Simulation summary

| Crystal | Space group | System | Functional | Remark | Result | expt. |
|---|---|---|---|---|---|---|
| MoVS3Te | Pm | nanosheet, number of layers: 1 | PBE+D3(BJ) | doubtful: the average over energy may be far from the value at the Fermi level itself, and can even change the other way | N(E) within ~0.2 eV of EF 0.683 states/eV per atom | - |
| Sn2Ge3(100) surface | C2/m | hydrogen-terminated film, 12.5 Å thick | PBE | - | calculated minimum vertical band gap 0.231 eV | - |
| NaSbTe2 | R-3m | - | PBE0@PBE | - | calculated band gap Eg 1.77 eV | NaSbTe2 (alloy, Fm-3m): band gap = 0.47 eV |
| MgZnO2 | P3m1 | with -1.5% equibiaxial strain applied parallel to (0001) | HSE06@PBE | - | calculated maximum bandgap in the neighbourhood of the Fermi energy 3.600 eV; calculated E_gap (HOMO-LUMO) 3.600 eV | Mg0.5Zn0.5O (alloy): band gap = 4.5 eV (film) |
| Si4Ge3C | P-43m | bismuth substituting for silicon, 1/16 substitution | PBE | - | substitution energy E_sub 1.31 eV | - |
| chalcopyrite CdSnAs2 | I-42d | - | PBE | - | cell volume per atom 29.4 Å3/atom | - |
| Hf3TaSe7Te | P3m1 | neutral selenium vacancy (site 2 of 7), 36-atom supercell, referenced to the pure elements | PBE+D3(BJ) | - | E_f 2.66 eV | - |
| TaNbO5 | Pm | nitrogen substituting for oxygen (site 5 of 5), 1/20 substitution | PBE | - | substitution energy E_sub 4.58 eV | - |
| Ge2BiSbTe5(010) surface | Cm | 9.1 Å thick layer | HSE06 | - | calculated band gap Eg 0.52 eV | - |
| SiO2 | P6322 | neutral oxygen vacancy (site 2 of 2), supercell of 36 atoms | PBE | - | mean radial shift ⟨Δr⟩ of the defect's first neighbours (negative if inward) -0.359 Å; maximum host-atom displacement 0.359 Å | - |
| TaW3Si8 | Fmmm | neutral tungsten vacancy (site 1 of 2), supercell of 24 atoms | PBEsol | - | N(E) within ~0.4 eV of EF 0.304 states/eV per atom | - |
| beta-Si3N4(0001) surface | P63/m | 7.3 Å thick layer | RPBE | - | conduction band minimum below the vacuum level 3.75 eV | Si3N4 (amorphous): electron affinity = 2.1 eV |
| Ba3Sr3Pb2O2 | P-4m2 | - | PBEsol+D3(BJ) | doubtful: it includes the strain energy of another functional's geometry | ΔEf -1.63 eV/atom | - |
| KLiAg6Se4 | Cm | - | PET-OMAD-S (machine-learned potential) | - | bulk modulus K 27 GPa | - |
| RbBr | Immm | with +3% equibiaxial strain applied parallel to (110) | PBE | - | unit-cell parameter a 4.847 Å; lattice parameter b 5.112 Å; c 7.229 Å | - |
| InGa2AlP4(010) surface | Cm | 7.9 Å thick layer | PBE+D3(BJ) | - | conduction band minimum below the vacuum level 4.06 eV | - |
| ZnIn2S4 | I41/amd | copper substituting for zinc, 1/4 substitution | PET-OMat-S (machine-learned potential) | - | substitution energy E_sub 1.38 eV | - |
| Mg2CdZn2O5 | R3m | neutral oxygen vacancy (site 2 of 5), 30-atom supercell, referenced to the pure elements | revTPSS | doubtful: it includes the strain energy of another functional's geometry | E_f 5.20 eV | - |
| CaI2 | Pnnm | neutral Ca interstitial, 24-atom cell, Ca-rich | PBEsol | - | E_f 0.99 eV | - |
| BaSr3Zr4O12 | Im-3m | - | PBE | doubtful | orientationally averaged effective hole mass (harmonic average) 1.330 m₀ | - |
| MgAl2 | P-3m1 | (10-11) surface, 10.1 Å film | BLYP | doubtful: it includes the strain energy of another functional's geometry | surface energy γ 0.39 J/m2 | - |
| Ge3Sn3N8 | P-6 | - | PBE | - | crystal density 5.531 g/cm³; mean nearest-neighbor separation 1.915 Å; unit-cell parameter a 8.515 Å; c 3.280 Å; average distance d_avg from Sn to the 4 nearest atoms 2.044 Å | - |
| NbPO5 | P4/nmm | - | PBEsol | - | cell volume per atom 12.0 Å3/atom | NbPO5 (P4/n): volume = 11.97 Å³/atom (298 K, diffraction) |
| CdGa2Se4 | P-42m | - | PBEsol | doubtful | mean electronic dielectric constant ε∞ 7.907; polarization-averaged long-wavelength refractive index 2.812 | CdGa2Se4 (I-4): electronic permittivity = 6.7 (in the basal plane) |